First-principles data

| formula | symmetry | case | measured | method | remark | result |
|---|---|---|---|---|---|---|
| orthorhombic Au₂Cl₃P₃Ta₂ | #38 | - | - | MACE-MPA-0 (machine-learned potential) | - | VRH shear modulus G 22.04 GPa; isotropic Young's modulus in the Voigt–Reuss–Hill (VRH) scheme 58.68 GPa |
| Y2AlGaO6 | R3 | - | - | MACE-MPA-0 (machine-learned potential) | - | VRH shear modulus G 77.12 GPa; isotropic Young's modulus in the Voigt–Reuss–Hill (VRH) scheme 190.7 GPa; C11 318.1 GPa; C12 147.4 GPa; C13 60.55 GPa; C33 109.8 GPa |
| rhombohedral Ge₃Hf₃N₈ | #166 | - | - | PET-OMAD-S (machine-learned potential) | - | VRH shear modulus G 123.2 GPa; isotropic Young's modulus in the Voigt–Reuss–Hill (VRH) scheme 310.6 GPa; C11 394.9 GPa; C12 125.7 GPa; C13 115.7 GPa; C33 440.1 GPa |
| orthorhombic Cd₃S₂Se | #44 | - | - | PET-OMat-S (machine-learned potential) | - | VRH shear modulus G 16.63 GPa; isotropic Young's modulus in the Voigt–Reuss–Hill (VRH) scheme 44.91 GPa; Voigt-Reuss-Hill Poisson ratio ν_VRH 0.350; speed of sound (longitudinal, polycrystalline) 3.852 km/s; transverse sound velocity v_t of the polycrystalline aggregate 1.849 km/s; Debye temperature Θ_D from the average sound velocity 205.5 K |
| rock-salt SrO | Fm-3m | - | shear modulus = 58.7 GPa, Young's modulus = 143 GPa (cubic, polycrystal, 293 K, isotropic average from single-crystal data), C11 = 170 GPa (rocksalt), C12 = 43.5 GPa (cubic, single crystal, 300 K), C44 = 55.6 GPa (298 K) | r2SCAN | - | VRH shear modulus G 59.94 GPa; isotropic Young's modulus in the Voigt–Reuss–Hill (VRH) scheme 148.2 GPa; C11 185.0 GPa; C12 47.93 GPa; C44 54.81 GPa |
| tetragonal Fe₄Mn | #139 | - | - | PET-OMat-S (machine-learned potential) | - | VRH shear modulus G 81.58 GPa; isotropic Young's modulus in the Voigt–Reuss–Hill (VRH) scheme 210.2 GPa; C11 232.0 GPa; C12 131.7 GPa; C13 131.1 GPa; C33 235.1 GPa |
| hexagonal GeMgNi₄ | #187 | - | - | PET-OMat-S (machine-learned potential) | - | VRH shear modulus G 38.45 GPa; isotropic Young's modulus in the Voigt–Reuss–Hill (VRH) scheme 106.3 GPa; C11 239.9 GPa; C12 146.6 GPa; C13 69.27 GPa; C33 297.5 GPa |
| MgHgZnO3 | P3m1 | - | - | revPBE | - | VRH shear modulus G 28.32 GPa; isotropic Young's modulus in the Voigt–Reuss–Hill (VRH) scheme 78.54 GPa; C11 156.6 GPa; C12 90.90 GPa; C13 83.09 GPa; C33 217.9 GPa |
| hexagonal ordered GaTe₀.₅Se₀.₅ | #187 | - | - | SevenNet-0+D3(BJ) (machine-learned potential) | - | VRH shear modulus G 11.92 GPa; isotropic Young's modulus in the Voigt–Reuss–Hill (VRH) scheme 31.12 GPa; C11 60.91 GPa; C12 27.38 GPa; C13 11.48 GPa; C33 33.72 GPa |
| tetragonal In₂Pt₈Se | #123 | - | - | PET-OMat-S (machine-learned potential) | - | VRH shear modulus G 38.11 GPa; isotropic Young's modulus in the Voigt–Reuss–Hill (VRH) scheme 105.9 GPa; C11 207.5 GPa; C12 154.0 GPa; C13 137.7 GPa; C33 171.6 GPa |
| tetragonal Ca₂O₆TaZr | #123 | - | - | MACE-MPA-0 (machine-learned potential) | - | VRH shear modulus G 62.76 GPa; isotropic Young's modulus in the Voigt–Reuss–Hill (VRH) scheme 167.1 GPa; C11 245.4 GPa; C12 166.3 GPa; C13 85.81 GPa; C33 321.2 GPa |
| cubic Ba₂O₆PbTi | #225 | - | - | PBEsol | doubtful: the cell's symmetry or starting geometry may have kept it from a lower structure | VRH shear modulus G 85.30 GPa; isotropic Young's modulus in the Voigt–Reuss–Hill (VRH) scheme 214.6 GPa |
| trigonal ordered MoSe₀.₅Te₁.₅ | #156 | - | - | PBE+D3(BJ) | - | VRH shear modulus G 39.66 GPa; isotropic Young's modulus in the Voigt–Reuss–Hill (VRH) scheme 94.13 GPa; C11 146.3 GPa; C12 32.01 GPa; C13 15.26 GPa |
| rhombohedral HfO₆PbZn₂ | #146 | - | - | SevenNet-l3i5+D3(BJ) (machine-learned potential) | - | VRH shear modulus G 56.46 GPa; isotropic Young's modulus in the Voigt–Reuss–Hill (VRH) scheme 150.9 GPa; C11 255.9 GPa; C12 132.4 GPa; C13 106.5 GPa; C33 197.3 GPa |
| Hg3Zn2S3Se2 | R3m | - | - | Stillinger-Weber (force field) | - | VRH shear modulus G 27.57 GPa; isotropic Young's modulus in the Voigt–Reuss–Hill (VRH) scheme 73.17 GPa; C11 110.6 GPa; C12 51.93 GPa; C13 48.72 GPa; C33 115.2 GPa |
| cubic Cd₃GaN | #221 | - | - | PET-OMat-S (machine-learned potential) | - | VRH shear modulus G 9.48 GPa; isotropic Young's modulus in the Voigt–Reuss–Hill (VRH) scheme 27.11 GPa; C11 76.23 GPa; C12 57.99 GPa; C44 9.73 GPa; Voigt-Reuss-Hill Poisson ratio ν_VRH 0.429 |
| trigonal C₃TaWZr | #156 | - | - | PET-OMAD-S (machine-learned potential) | - | VRH shear modulus G 162.7 GPa; isotropic Young's modulus in the Voigt–Reuss–Hill (VRH) scheme 412.0 GPa; C11 495.8 GPa; C12 174.4 GPa; C13 213.1 GPa; C33 451.3 GPa |
| monoclinic Cd₈S₃Se₂Te₃ | #6 | - | - | MACE-MPA-0 (machine-learned potential) | - | VRH shear modulus G 13.94 GPa; isotropic Young's modulus in the Voigt–Reuss–Hill (VRH) scheme 37.55 GPa; Voigt-Reuss-Hill Poisson ratio ν_VRH 0.347; speed of sound (longitudinal, polycrystalline) 3.397 km/s; transverse sound velocity v_t of the polycrystalline aggregate 1.643 km/s; Debye temperature Θ_D from the average sound velocity 175.2 K |
| tetragonal Al₄CoNiPd₂ | #107 | - | - | SevenNet-l3i5 (machine-learned potential) | - | VRH shear modulus G 31.76 GPa; isotropic Young's modulus in the Voigt–Reuss–Hill (VRH) scheme 89.00 GPa; C11 216.0 GPa; C12 91.98 GPa; C13 138.7 GPa; C33 182.8 GPa |
| trigonal Cd₂HgS₂Se | #156 | - | - | r2SCAN | - | VRH shear modulus G 15.59 GPa; isotropic Young's modulus in the Voigt–Reuss–Hill (VRH) scheme 42.85 GPa; C11 83.30 GPa; C12 45.90 GPa; C13 41.20 GPa |
| 2H-copper aluminum oxide | - | - | - | MACE-MPA-0 (machine-learned potential) | - | VRH shear modulus G 73.93 GPa; isotropic Young's modulus in the Voigt–Reuss–Hill (VRH) scheme 193.4 GPa; C11 277.9 GPa; C12 86.50 GPa; C13 85.54 GPa; C33 484.6 GPa |
| cubic BiNiSc | #216 | constrained to the YNiBi lattice | - | r2SCAN | - | VRH shear modulus G 43.28 GPa; isotropic Young's modulus in the Voigt–Reuss–Hill (VRH) scheme 103.5 GPa; C11 117.9 GPa; C12 26.04 GPa; C44 41.59 GPa |
| Ga3AlN2P2 | P3m1 | - | - | PBEsol | - | VRH shear modulus G 59.62 GPa; isotropic Young's modulus in the Voigt–Reuss–Hill (VRH) scheme 152.5 GPa; C11 192.2 GPa; C12 79.73 GPa; C13 60.52 GPa; C33 252.4 GPa |
| cubic LaPb₃ | #221 | constrained to the LaSn₃ lattice | - | PET-OMat-S (machine-learned potential) | - | VRH shear modulus G 31.43 GPa; isotropic Young's modulus in the Voigt–Reuss–Hill (VRH) scheme 82.28 GPa; C11 103.1 GPa; C12 56.03 GPa; C44 38.17 GPa; Voigt-Reuss-Hill Poisson ratio ν_VRH 0.309 |
| NbW2O8 | Cmmm | - | - | CHGNet 0.3.0 (machine-learned potential) | - | VRH shear modulus G 97.64 GPa; isotropic Young's modulus in the Voigt–Reuss–Hill (VRH) scheme 258.1 GPa; Voigt-Reuss-Hill Poisson ratio ν_VRH 0.322; speed of sound (longitudinal, polycrystalline) 7.151 km/s; transverse sound velocity v_t of the polycrystalline aggregate 3.667 km/s; Debye temperature Θ_D from the average sound velocity 530.7 K |
| GeSiO4 | Cmmm | - | - | LDA | - | VRH shear modulus G 173.3 GPa; isotropic Young's modulus in the Voigt–Reuss–Hill (VRH) scheme 433.3 GPa; Voigt-Reuss-Hill Poisson ratio ν_VRH 0.250; speed of sound (longitudinal, polycrystalline) 9.871 km/s; transverse sound velocity v_t of the polycrystalline aggregate 5.697 km/s; Debye temperature Θ_D from the average sound velocity 921.3 K |
| HfNb3C4 | Pmmn | - | - | MACE-MPA-0 (machine-learned potential) | - | VRH shear modulus G 141.9 GPa; isotropic Young's modulus in the Voigt–Reuss–Hill (VRH) scheme 370.1 GPa; Voigt-Reuss-Hill Poisson ratio ν_VRH 0.304; speed of sound (longitudinal, polycrystalline) 7.462 km/s; transverse sound velocity v_t of the polycrystalline aggregate 3.961 km/s; Debye temperature Θ_D from the average sound velocity 582.3 K |
| orthorhombic BGaP₂ | #46 | - | - | PET-MAD-S 1.6 (machine-learned potential) | - | VRH shear modulus G 81.13 GPa; isotropic Young's modulus in the Voigt–Reuss–Hill (VRH) scheme 196.6 GPa |
| trigonal Co₃Ru₂W | #156 | - | - | MACE-MPA-0 (machine-learned potential) | - | VRH shear modulus G 98.25 GPa; isotropic Young's modulus in the Voigt–Reuss–Hill (VRH) scheme 259.8 GPa; C11 399.1 GPa; C12 196.4 GPa; C13 152.4 GPa; C33 396.4 GPa |
| tetragonal Fe₉Pd₂Pt | #123 | - | - | EAM (force field) | - | VRH shear modulus G 42.54 GPa; isotropic Young's modulus in the Voigt–Reuss–Hill (VRH) scheme 116.3 GPa; C11 171.5 GPa; C12 131.4 GPa; C13 136.7 GPa; C33 159.1 GPa |
| rhombohedral Bi₂S₃ (bismuth sulfide) | #166 | - | Bi2S3 (Pnma): Young's modulus = 41.5 GPa | PBE+D3(BJ) | - | VRH shear modulus G 24.20 GPa; isotropic Young's modulus in the Voigt–Reuss–Hill (VRH) scheme 59.94 GPa; C11 95.35 GPa; C12 27.06 GPa; C13 21.93 GPa |
| tetragonal CoFeNi₂ | #99 | - | - | MACE-MPA-0 (machine-learned potential) | - | VRH shear modulus G 80.18 GPa; isotropic Young's modulus in the Voigt–Reuss–Hill (VRH) scheme 209.7 GPa; C11 312.0 GPa; C12 69.71 GPa; C13 150.4 GPa; C33 277.1 GPa |